Al3CuP2Se2 (P-4m2, no. 115), -1% equibiaxial strain in (001) by r2SCAN meta-GGA → lattice strain perpendicular to the (001) planes 1.097 %
VMoP2 (Pmc21), 2 + 2 superlattice by OFR2 → electronic density of states near the Fermi level (within about 0.4 eV) 0.517 states/eV per atom
Ti2MoSn (Cmcm) by r2SCAN meta-GGA (remark: doubtful) → λe-ph 0.151, electronic mean free path at T = 300 K 8.621 nm
Rh5Nb (Cmmm, no. 65), +1.2% equibiaxial strain in (001) by HISS → electronic density of states near the Fermi level (within about 0.2 eV) 0.439 states/eV per atom, ΔE vs. the undeformed cell 5.745 meV/atom, mean in-plane stress σ∥ (positive = tensile) 5.488 GPa
AlGaAsSb (R3m, no. 160), -1% equibiaxial strain in (0001) by LAK → ΔE vs. the undeformed cell 2.080 meV/atom, mean in-plane stress σ∥ (positive = tensile) -1.292 GPa
MoNi5 (Cmmm) by MACE-MPA-0 (machine-learned potential) → minimum optical phonon frequency ω_min at the Γ point (imaginary modes negative) 139.6 1/cm
Rh4NiAu (P4/mmm) by r2SCAN meta-GGA → bulk modulus B0 237 GPa
CaB2ZrO6 (R-3c, no. 167) by DFT-LDA → formation energy per atom -3.29 eV/atom
Au2WTi3 (P4/mmm, no. 123) by HISS (remark: doubtful) → maximum atom-resolved spin moment 1.153 μ_B
TlInTi2O7 (C2) by DFT (PBEsol) → CBM effective mass 0.91 mₑ
SnMgTe2 (R-3m, no. 166), at a pressure of 2 GPa by HSE12s → calculated E_gap 0.00 eV
Al3Pd2La (P6/mmm, no. 191) by r2SCAN+rVV10 → formation energy per atom -0.87 eV/atom
RbC (Immm) by r2SCAN meta-GGA (remark: without LO-TO splitting) → highest optical phonon frequency at Γ 1870 1/cm
ZnGeSb (P-3m1, no. 164) by r2SCAN+SOC → electronic density of states near the Fermi level (within about 0.2 eV) 0.177 states/eV per atom
xenon (Xe) (Pm-3n, no. 223) by SevenNet-l3i5+D3(BJ) (machine-learned potential) → cell volume per atom 62.3 Å3/atom
AlGaIn2As4 (R3m, no. 160) by PET-OMAD-S+D3(BJ) (machine-learned potential) → cell volume per atom 24.7 Å3/atom
H4CrO2Br2 (C2/m, no. 12) by DFT (PBEsol) → formation energy per atom -0.97 eV/atom
Co2Pd3Mg (P-3m1, no. 164) by HSE06 hybrid DFT (remark: doubtful: the cell is unstable against strain in DFT) → bulk modulus B0 134 GPa
VHf2S2Se4 (C2) by r2SCAN+rVV10 → electronic density of states near the Fermi level (within about 0.2 eV) 0.319 states/eV per atom, electron spin polarization in an energy window around EF 74.31 %, maximum atom-resolved spin moment 1.404 μ_B
Ba5Se4Te (Immm, no. 71), using the Pb5Se4Te cell parameters by HSE06 hybrid DFT → calculated E_gap 1.80 eV
In3BP4 (R3m) by PET-MAD-S 1.6 (machine-learned potential) (remark: without LO-TO splitting) → highest optical phonon frequency at Γ 711 1/cm
In2NAs (P3m1, no. 156), +1.5% equibiaxial strain in (10-10) by PET-MAD-S 1.6 (machine-learned potential) → ΔE vs. the undeformed cell 4.130 meV/atom, mean in-plane stress σ∥ (positive = tensile) 2.062 GPa
AgAuTi4 (P4/mmm, no. 123) by EAM (force field) (remark: doubtful: it relaxed to a cell whose proportions differ from the given one's by over 8%) → elastic stiffness c44 45.22 GPa, Poisson's ratio from the Hill-averaged bulk and shear moduli 0.375, longitudinal wave velocity of the polycrystalline aggregate 4.306 km/s, transverse sound velocity vt of the polycrystalline aggregate 1.927 km/s, Debye temperature derived from elastic moduli 247.2 K
tin(II) chloride (SnCl2) (C2/m, no. 12), +2.4% equibiaxial strain in (100) by DFT-LDA → cell volume per atom 24.9 Å3/atom [experiment: unstrained SnCl2 (Pnma): volume = 26.49 Å³/atom (diffraction)]
GaNi2Sc3 (P4/mmm, no. 123) by PET-OMat-S (machine-learned potential) → cell volume per atom 16.9 Å3/atom
AuPtRhSc (Pmmm, no. 47) by DFT (PBEsol) → minimum optical phonon frequency ω_min at the Γ point (imaginary modes negative) 98.52 1/cm, λe-ph 0.321, electronic mean free path at T = 300 K 6.072 nm
tungsten monohydride (WH) (P6_3/mmc, no. 194), -1.5% equibiaxial strain in (0001) by LAK → cell volume per atom 8.9 Å3/atom
HfPdCuIn (F-43m) by HSE06 hybrid DFT → calculated E_gap 0.00 eV
Sr4AsI5 (C2/m, no. 12) by HSE06 hybrid DFT (remark: without LO-TO splitting) → highest optical phonon frequency at Γ 157 1/cm
lead orthosilicate (Pb2SiO4) (I4/mmm, no. 139) by MACE-MPA-0 (machine-learned potential) → cell volume per atom 13.5 Å3/atom [experiment: Pb2SiO4 (C2): volume = 16.01 Å³/atom (diffraction)]
CsInW2O8 (P-3m1), -3% biaxial strain in the (10-10) plane by GAM → mean high-frequency relative permittivity 2.820, direction-averaged n(0) 1.679
LiIBr2 (P6_3/mmc, no. 194), -2% strain applied along the [1-100] axis by r2SCAN meta-GGA → ΔE vs. the undeformed cell 0.770 meV/atom, uniaxial normal stress (compression negative) -0.397 GPa